Within DFT (PBEsol), Co2 Cu2 Ti3 [I4/mmm] is found to have a volume of 12.9 Å3/atom.

Within CHGNet 0.3.0+D3(BJ) (machine-learned potential), Cl1 H1 S1 Ti1 [R3m] is found to have a volume of 14.7 Å3/atom.

Rh2 Ta1 [C2/m] was studied in DFT (r2SCAN), where its volume equals 15.1 Å3/atom.

Measurements on unstrained NbCr2 (Fd-3m) find a volume of 14.13 Å³/atom (diffraction). Within DFT (r2SCAN), C15 NbCr2 (+2% strain applied along the [110] axis) is found to have a volume of 13.7 Å3/atom.

MgLuAg2 [P4/mmm] was studied in hybrid DFT (HSE06), where its volume equals 20.8 Å3/atom.

Cl6 Rb1 V1 [C2/m] was studied in DFT (PBEsol), where its volume equals 27.6 Å3/atom.

P1 Se3 Te1 [P2_1/m] (at 6 GPa) was studied in DFT (r2SCAN), where its volume equals 21.6 Å3/atom.

Lu6 O12 Ta1 [R-3] was studied in DFT (PBEsol), where its volume equals 12.7 Å3/atom.

Within DFT (r2SCAN), In4 Pb1 [P-3m1] is found to have a volume of 27.5 Å3/atom.

Ag2AuSbTe4 [I-42m] was studied in MACE-MPA-0 (machine-learned potential), where its volume equals 34.0 Å3/atom.

Within MACE-MPA-0+D3(BJ) (machine-learned potential), R-13 [Cmc2_1] (at 2 GPa) is found to have a volume of 14.4 Å3/atom.

In experiments on BaBiO3 (C2/m), the volume is 16.42 Å³/atom (diffraction). Within DFT (PBEsol), monoclinic barium bismuth oxide [C2/m] is found to have a volume of 16.4 Å3/atom.

Al1 As5 B2 Ga2 [R3m] (ordered R3m structure with 20% unlike-atom pairs) was studied in DFT (r2SCAN), where its volume equals 19.1 Å3/atom.

As measured, C6H14O5 (C2) at ambient pressure has a volume of 7.92 Å³/atom (296 K, diffraction). Within HSE06+D3(BJ), C6H14O5 [C2] (at 6 GPa) is found to have a volume of 6.3 Å3/atom.

BaPtO3 [P63/mmc] was studied in DFT (PBEsol), where its volume equals 15.0 Å3/atom.

When unstrained FeB4 (Pnnm) is measured, the volume is 7.28 Å³/atom (diffraction). Within DFT (PBEsol), iron tetraboride [Pnnm] ((001) in-plane biaxial strain of +1.5%) is found to have a volume of 7.2 Å3/atom.

Within rVV10, Cd1 O4 Sn3 [I4mm] (at 2 GPa) is found to have a volume of 17.1 Å3/atom.

Ag2 Mg1 Sc1 [P4/mmm] was studied in SG4, where its volume equals 18.7 Å3/atom.

Within DFT (PBEsol), Mg1 Se4 Zn3 [Cm] is found to have a volume of 23.3 Å3/atom.

Within SevenNet-0 (machine-learned potential), Cu5 Ir3 Ti8 [P4mm] is found to have a volume of 14.8 Å3/atom.

Within DFT (r2SCAN), P1 Se1 V1 [Immm] ((001) in-plane biaxial strain of +1.5%) is found to have a volume of 15.8 Å3/atom.

Ba1 N4 Pb2 Sr1 Zn2 [Amm2] was studied in DFT (r2SCAN), where its volume equals 19.8 Å3/atom.

TaW2N3 [R32] was studied in DFT (PBEsol), where its volume equals 10.2 Å3/atom.

half-Heusler TiPtGe [F-43m] ((110) in-plane biaxial strain of -1.2%) was studied in DFT (PBEsol), where its volume equals 17.0 Å3/atom.